With HSE12, we obtain for trigonal Bi₂MgO₆ (space group P3̄1m) a theoretical Eg (direct) of 2.521 eV. Experimentally, Bi2MgO6 (P42/mnm) has a band gap of 1.8 eV (powder, optical band gap).

With HSE06+D3, we obtain for triclinic C₃H₃N₇O₃ (space group P1̄) (+1.6% biaxial strain in the (100) plane) a theoretical Eg (direct) of 4.476 eV, a reciprocal of the direction-averaged inverse hole effective mass of 4.639 mₑ, an E(ε) − E(0) of -0.117 meV atom⁻¹ and an average in-plane normal stress (+ tensile, − compressive) of 0.338 GPa.

With hybrid DFT (HSE06), we obtain for tetragonal CaK₂H₄ (space group I4/mmm) a theoretical Eg (direct) of 4.656 eV.

Calculations on monoclinic Ag₆Ge₂O₇ (space group P2₁) (+2% uniaxial strain along [001]) with hybrid DFT (HSE06) yield a theoretical Eg (direct) of 1.425 eV, an E(ε) − E(0) of 0.506 meV atom⁻¹ and a uniaxial stress (+ tensile, − compressive) of 0.547 GPa.

Calculations on monoclinic USr₂P₂O₁₀ (space group C2/m) with hybrid DFT (HSE06) yield a theoretical Eg (direct) of 4.374 eV and a reciprocal of the direction-averaged inverse hole effective mass of 2.582 mₑ.

With hybrid DFT (HSE06), we obtain for orthorhombic InB₄N₅ (space group Imm2) a theoretical Eg (direct) of 3.528 eV and a median photon energy hν for optical transitions of 11.54 eV.

Calculations on rhombohedral COSe (space group R3m) with DSH yield a theoretical Eg (direct) of 7.682 eV.

Calculations on NaLiGeTeO6 (space group R3) (-1% biaxial strain in the (0001) plane) with hybrid DFT (HSE06) yield a theoretical Eg (direct) of 5.559 eV, an E(ε) − E(0) of 2.885 meV atom⁻¹ and an average in-plane normal stress (+ tensile, − compressive) of -3.649 GPa.

Calculations on trigonal ordered Ga₀.₅Al₀.₅Se₀.₈₇₅S₀.₁₂₅ (space group P3m1) (at 4.5 GPa) with HSE06+D3 yield a theoretical Eg (direct) of 2.193 eV.

Calculations on Na2La2SbCl5 (space group I4/mmm) with evGW@r2SCAN yield a theoretical Eg (direct) of 0.523 eV.

With vdW-DF3-opt1, we obtain for Bi2ScS4Cl (space group C2/m) a theoretical Eg (direct) of 1.875 eV.

With hybrid DFT (HSE06), we obtain for monoclinic ZrCdSi₂O₇ (space group C2) (-1.5% uniaxial strain along [100]) a theoretical Eg (direct) of 5.671 eV, a reciprocal of the direction-averaged inverse hole effective mass of 2.157 mₑ, an E(ε) − E(0) of 1.753 meV atom⁻¹ and a uniaxial stress (+ tensile, − compressive) of -2.872 GPa.

Calculations on triclinic C₅H₇N₁₁O₆ (space group P1̄) with r2SCAN+D3(BJ) yield a theoretical Eg (direct) of 1.926 eV.

With r2SCAN+rVV10, we obtain for a two-dimensional structure of PtSeTe a theoretical Eg (direct) of 1.013 eV.

Calculations on orthorhombic PtSeO₄ (space group Cmcm) (at 2.5 GPa) with DFT (r2SCAN) yield a theoretical Eg (direct) of 0.598 eV.

Calculations on hexagonal K₄Na₂AsBi (space group P6̄m2) with sX-LDA yield a theoretical Eg (direct) of 0.151 eV.

With TPSSh, we obtain for Cd5MgSe4Te2 (space group P3m1) a theoretical Eg (direct) of 1.047 eV.

With vdW-DF3-opt1, we obtain for monoclinic HgZn₂N₆F₆ (space group C2/m) (remark: doubtful: the cell isn't fully relaxed) a theoretical Eg (direct) of 3.086 eV.

Calculations on cubic Ca₃GeO₅ (space group P4̄3m) (-0.5% biaxial strain in the (001) plane) with hybrid DFT (HSE06) yield a theoretical Eg (direct) of 4.163 eV, an E(ε) − E(0) of 0.252 meV atom⁻¹ and an average in-plane normal stress (+ tensile, − compressive) of -0.457 GPa.

With DFT (r2SCAN), we obtain for SrPtF6 (space group Fm-3m) (+4.5% biaxial strain in the (001) plane, other dimensions held) a theoretical Eg (direct) of 2.911 eV.

Calculations on triclinic BaSbH (space group P1) (-3% biaxial strain in the (010) plane) with hybrid DFT (HSE06) yield a theoretical Eg (direct) of 1.146 eV.

Calculations on orthorhombic AlIn₅As₄Sb₂ (space group Pmm2) (on the lattice of In5AlP4Sb2) with hybrid DFT (HSE06) yield a theoretical Eg (direct) of 0.800 eV.

With hybrid DFT (HSE06), we obtain for orthorhombic CuNCO (space group Cmcm) a theoretical Eg (direct) of 3.405 eV.

Calculations on orthorhombic Sn₂BiScCa₂O₉ (space group Cmmm) with DFT-PBEsol yield a theoretical Eg (direct) of 2.656 eV.

Calculations on BaCaAl2O5 (space group Cm) (on the lattice of SrCaAl2O5) with hybrid DFT (HSE06) yield a theoretical Eg (direct) of 4.282 eV and a median photon energy hν for optical transitions of 11.46 eV.

With hybrid DFT (HSE06), we obtain for monoclinic ordered In₀.₆Al₀.₄Sb₀.₆As₀.₄ (space group Cm) (+1% biaxial strain in the (001) plane) a theoretical Eg (direct) of 0.767 eV, an E(ε) − E(0) of 1.739 meV atom⁻¹ and an average in-plane normal stress (+ tensile, − compressive) of 0.936 GPa.

Calculations on rhombohedral NbSeSH (space group R3m) (-3% uniaxial strain along [11-20]) with DD-r2SCANH yield a theoretical Eg (direct) of 2.983 eV.

With hybrid DFT (HSE06), we obtain for trigonal Zn₅MgS₅Se (space group P3m1) a theoretical Eg (direct) of 2.812 eV.

With DFT-PBEsol, we obtain for NaLiPb2S3 (space group Cm) a theoretical Eg (direct) of 1.145 eV.

Calculations on rhombohedral Cd₃BeS₂Se₂ (space group R3m) with hybrid DFT (HSE06) yield a theoretical Eg (direct) of 1.877 eV.

Calculations on orthorhombic C₂H₂N₂S₂ (space group Pbca) (at 1.5 GPa) with GW (G0W0@r2SCAN) yield a theoretical Eg (direct) of 4.851 eV.

Calculations on tetragonal ordered TaNiAl₀.₅In₀.₅ (space group P4̄m2) (on the lattice of Ta2Pt2AlIn) with hybrid DFT (HSE06) yield a theoretical Eg (direct) of 0.292 eV, a Voigt–Reuss–Hill shear modulus of 64.33 GPa, a Hill Young's modulus EH of 153.6 GPa, a C11 of 171.2 GPa, a C12 of 41.46 GPa and a C13 of 39.46 GPa.